First-principles data

## nickel gallate (NiGa2O4) (Imma, orthorhombic)
hybrid DFT (HSE06) results
remark: without scattering by spins
aa component of the lattice thermal conductivity tensor at 300 K (phonon Boltzmann equation, DFT-HSE06): 34.95 W/mK
κL along b at 300 K (BTE, HSE06): 34.81 W/mK
c-axis lattice thermal conductivity at 300 K from the Boltzmann transport equation with HSE06: 35.74 W/mK
Tr(κL)/3 of the isotope-pure crystal at 300 K from the phonon Boltzmann equation with HSE06: 35.71 W/mK
κph at 300 K along the most thermally conductive direction, from the BTE at the HSE06 level: 35.74 W/mK
experimental value: NiGa2O4 (alloy, Fd-3m): thermal conductivity = 4 W/(m K) (film, 40 nm, 295 K, time-domain thermoreflectance), thermal conductivity = 9 W/(m K) (film, 50 nm, 295 K, time-domain thermoreflectance)

## brizziite (sodium antimonate)
hybrid DFT (HSE06) results
aa component of the lattice thermal conductivity tensor at 300 K (phonon Boltzmann equation, DFT-HSE06): 12.29 W/mK
κL along b at 300 K (BTE, HSE06): 12.29 W/mK
c-axis lattice thermal conductivity at 300 K from the Boltzmann transport equation with HSE06: 3.13 W/mK
thermal-conductivity-weighted median phonon mean free path at 300 K from HSE06 BTE calculations: 42.5 nm
Tr(κL)/3 of the isotope-pure crystal at 300 K from the phonon Boltzmann equation with HSE06: 9.26 W/mK
τ_4ph⁻¹/τ_tot⁻¹ for heat-carrying phonons at T = 300 K (HSE06, Boltzmann equation): 8.4 %

## orthorhombic Y2TiO5 (Pnma, orthorhombic)
hybrid DFT (HSE06) results
aa component of the lattice thermal conductivity tensor at 300 K (phonon Boltzmann equation, DFT-HSE06): 5.78 W/mK
κL along b at 300 K (BTE, HSE06): 9.77 W/mK
c-axis lattice thermal conductivity at 300 K from the Boltzmann transport equation with HSE06: 6.25 W/mK
thermal-conductivity-weighted median phonon mean free path at 300 K from HSE06 BTE calculations: 54.0 nm
Tr(κL)/3 of the isotope-pure crystal at 300 K from the phonon Boltzmann equation with HSE06: 7.29 W/mK
τ_4ph⁻¹/τ_tot⁻¹ for heat-carrying phonons at T = 300 K (HSE06, Boltzmann equation): 2.9 %

## In3AlP4 (P-43m)
hybrid DFT (HSE06) results
aa component of the lattice thermal conductivity tensor at 300 K (phonon Boltzmann equation, DFT-HSE06): 41.15 W/mK
κL along b at 300 K (BTE, HSE06): 41.15 W/mK
c-axis lattice thermal conductivity at 300 K from the Boltzmann transport equation with HSE06: 41.15 W/mK
thermal-conductivity-weighted median phonon mean free path at 300 K from HSE06 BTE calculations: 504.5 nm
Tr(κL)/3 of the isotope-pure crystal at 300 K from the phonon Boltzmann equation with HSE06: 41.43 W/mK
τ_4ph⁻¹/τ_tot⁻¹ for heat-carrying phonons at T = 300 K (HSE06, Boltzmann equation): 16.7 %

## ilmenite-type magnesium metastannate (R-3, rhombohedral)
hybrid DFT (HSE06) results
aa component of the lattice thermal conductivity tensor at 300 K (phonon Boltzmann equation, DFT-HSE06): 13.22 W/mK
κL along b at 300 K (BTE, HSE06): 13.22 W/mK
c-axis lattice thermal conductivity at 300 K from the Boltzmann transport equation with HSE06: 12.02 W/mK
thermal-conductivity-weighted median phonon mean free path at 300 K from HSE06 BTE calculations: 85.7 nm
Tr(κL)/3 of the isotope-pure crystal at 300 K from the phonon Boltzmann equation with HSE06: 13.11 W/mK
τ_4ph⁻¹/τ_tot⁻¹ for heat-carrying phonons at T = 300 K (HSE06, Boltzmann equation): 4.0 %
experimental value: MgSnO3 (phase not stated): thermal conductivity = 0.0761 W/(cm K), or 7.61 W/(m K) (317.3 K, bulk density 5.18 g/cm3, water absorption 0.26%), thermal conductivity = 0.0808 W/(cm K) (321.7 K, bulk density 5.18 g/cm3, water absorption 0.26%)

## La2MgNiO6 (lanthanum magnesium nickel oxide) (R-3, rhombohedral)
hybrid DFT (HSE06) results
aa component of the lattice thermal conductivity tensor at 300 K (phonon Boltzmann equation, DFT-HSE06): 2.48 W/mK
κL along b at 300 K (BTE, HSE06): 2.48 W/mK
c-axis lattice thermal conductivity at 300 K from the Boltzmann transport equation with HSE06: 3.05 W/mK
thermal-conductivity-weighted median phonon mean free path at 300 K from HSE06 BTE calculations: 2.7 nm
Tr(κL)/3 of the isotope-pure crystal at 300 K from the phonon Boltzmann equation with HSE06: 2.70 W/mK
τ_4ph⁻¹/τ_tot⁻¹ for heat-carrying phonons at T = 300 K (HSE06, Boltzmann equation): 16.8 %

## PbAl4O8 (lead aluminum oxide) (C2/m, monoclinic)
hybrid DFT (HSE06) results
aa component of the lattice thermal conductivity tensor at 300 K (phonon Boltzmann equation, DFT-HSE06): 10.26 W/mK
κL along b at 300 K (BTE, HSE06): 21.96 W/mK
c-axis lattice thermal conductivity at 300 K from the Boltzmann transport equation with HSE06: 11.67 W/mK
thermal-conductivity-weighted median phonon mean free path at 300 K from HSE06 BTE calculations: 52.3 nm
Tr(κL)/3 of the isotope-pure crystal at 300 K from the phonon Boltzmann equation with HSE06: 14.49 W/mK
τ_4ph⁻¹/τ_tot⁻¹ for heat-carrying phonons at T = 300 K (HSE06, Boltzmann equation): 4.3 %

## Ca2LaRuO6 (Pc)
hybrid DFT (HSE06) results
remark: without scattering by spins
aa component of the lattice thermal conductivity tensor at 300 K (phonon Boltzmann equation, DFT-HSE06): 1.98 W/mK
κL along b at 300 K (BTE, HSE06): 1.98 W/mK
c-axis lattice thermal conductivity at 300 K from the Boltzmann transport equation with HSE06: 2.04 W/mK
Tr(κL)/3 of the isotope-pure crystal at 300 K from the phonon Boltzmann equation with HSE06: 1.99 W/mK
κph at 300 K along the most thermally conductive direction, from the BTE at the HSE06 level: 2.04 W/mK

## Ba4ZrO6 (R-3c)
hybrid DFT (HSE06) results
aa component of the lattice thermal conductivity tensor at 300 K (phonon Boltzmann equation, DFT-HSE06): 1.49 W/mK
κL along b at 300 K (BTE, HSE06): 1.49 W/mK
c-axis lattice thermal conductivity at 300 K from the Boltzmann transport equation with HSE06: 2.38 W/mK
thermal-conductivity-weighted median phonon mean free path at 300 K from HSE06 BTE calculations: 6.9 nm
Tr(κL)/3 of the isotope-pure crystal at 300 K from the phonon Boltzmann equation with HSE06: 1.79 W/mK
τ_4ph⁻¹/τ_tot⁻¹ for heat-carrying phonons at T = 300 K (HSE06, Boltzmann equation): 12.3 %

## Na3NbO4 (C2/m)
hybrid DFT (HSE06) results
aa component of the lattice thermal conductivity tensor at 300 K (phonon Boltzmann equation, DFT-HSE06): 1.74 W/mK
κL along b at 300 K (BTE, HSE06): 1.36 W/mK
c-axis lattice thermal conductivity at 300 K from the Boltzmann transport equation with HSE06: 1.76 W/mK
thermal-conductivity-weighted median phonon mean free path at 300 K from HSE06 BTE calculations: 13.8 nm
Tr(κL)/3 of the isotope-pure crystal at 300 K from the phonon Boltzmann equation with HSE06: 1.59 W/mK
τ_4ph⁻¹/τ_tot⁻¹ for heat-carrying phonons at T = 300 K (HSE06, Boltzmann equation): 17.7 %

## cation-ordered orthorhombic zinc titanium nitride
hybrid DFT (HSE06) results
aa component of the lattice thermal conductivity tensor at 300 K (phonon Boltzmann equation, DFT-HSE06): 24.58 W/mK
κL along b at 300 K (BTE, HSE06): 25.27 W/mK
c-axis lattice thermal conductivity at 300 K from the Boltzmann transport equation with HSE06: 24.88 W/mK
thermal-conductivity-weighted median phonon mean free path at 300 K from HSE06 BTE calculations: 186.3 nm
Tr(κL)/3 of the isotope-pure crystal at 300 K from the phonon Boltzmann equation with HSE06: 25.64 W/mK
τ_4ph⁻¹/τ_tot⁻¹ for heat-carrying phonons at T = 300 K (HSE06, Boltzmann equation): 3.8 %

## V2O3F3 (P1)
hybrid DFT (HSE06) results
remark: without scattering by spins
aa component of the lattice thermal conductivity tensor at 300 K (phonon Boltzmann equation, DFT-HSE06): 4.32 W/mK
κL along b at 300 K (BTE, HSE06): 4.41 W/mK
c-axis lattice thermal conductivity at 300 K from the Boltzmann transport equation with HSE06: 4.30 W/mK
Tr(κL)/3 of the isotope-pure crystal at 300 K from the phonon Boltzmann equation with HSE06: 4.73 W/mK
κph at 300 K along the most thermally conductive direction, from the BTE at the HSE06 level: 5.58 W/mK

## rhodium diarsenide (RhAs2) (P2_1/c, monoclinic)
hybrid DFT (HSE06) results
aa component of the lattice thermal conductivity tensor at 300 K (phonon Boltzmann equation, DFT-HSE06): 31.99 W/mK
κL along b at 300 K (BTE, HSE06): 35.93 W/mK
c-axis lattice thermal conductivity at 300 K from the Boltzmann transport equation with HSE06: 34.67 W/mK
thermal-conductivity-weighted median phonon mean free path at 300 K from HSE06 BTE calculations: 103.6 nm
Tr(κL)/3 of the isotope-pure crystal at 300 K from the phonon Boltzmann equation with HSE06: 33.42 W/mK
τ_4ph⁻¹/τ_tot⁻¹ for heat-carrying phonons at T = 300 K (HSE06, Boltzmann equation): 3.8 %

## TiSn3O8 (titanium tin oxide) (Immm, orthorhombic)
hybrid DFT (HSE06) results
aa component of the lattice thermal conductivity tensor at 300 K (phonon Boltzmann equation, DFT-HSE06): 25.98 W/mK
κL along b at 300 K (BTE, HSE06): 19.59 W/mK
c-axis lattice thermal conductivity at 300 K from the Boltzmann transport equation with HSE06: 17.27 W/mK
thermal-conductivity-weighted median phonon mean free path at 300 K from HSE06 BTE calculations: 52.3 nm
Tr(κL)/3 of the isotope-pure crystal at 300 K from the phonon Boltzmann equation with HSE06: 21.46 W/mK
τ_4ph⁻¹/τ_tot⁻¹ for heat-carrying phonons at T = 300 K (HSE06, Boltzmann equation): 4.0 %

## zircon-type lutetium orthovanadate (I4_1/amd, tetragonal)
hybrid DFT (HSE06) results
aa component of the lattice thermal conductivity tensor at 300 K (phonon Boltzmann equation, DFT-HSE06): 5.97 W/mK
κL along b at 300 K (BTE, HSE06): 5.97 W/mK
c-axis lattice thermal conductivity at 300 K from the Boltzmann transport equation with HSE06: 7.39 W/mK
thermal-conductivity-weighted median phonon mean free path at 300 K from HSE06 BTE calculations: 26.5 nm
Tr(κL)/3 of the isotope-pure crystal at 300 K from the phonon Boltzmann equation with HSE06: 6.45 W/mK
τ_4ph⁻¹/τ_tot⁻¹ for heat-carrying phonons at T = 300 K (HSE06, Boltzmann equation): 7.0 %
experimental value: thermal conductivity = 9.77 W/(m K) (zircon type, along c)

## ilmenite-type ZnSnO3 (R-3)
hybrid DFT (HSE06) results
aa component of the lattice thermal conductivity tensor at 300 K (phonon Boltzmann equation, DFT-HSE06): 7.25 W/mK
κL along b at 300 K (BTE, HSE06): 7.25 W/mK
c-axis lattice thermal conductivity at 300 K from the Boltzmann transport equation with HSE06: 5.05 W/mK
thermal-conductivity-weighted median phonon mean free path at 300 K from HSE06 BTE calculations: 38.3 nm
Tr(κL)/3 of the isotope-pure crystal at 300 K from the phonon Boltzmann equation with HSE06: 6.59 W/mK
four-phonon contribution to the total scattering rate of heat-carrying phonons at 300 K (HSE06): 12.7 %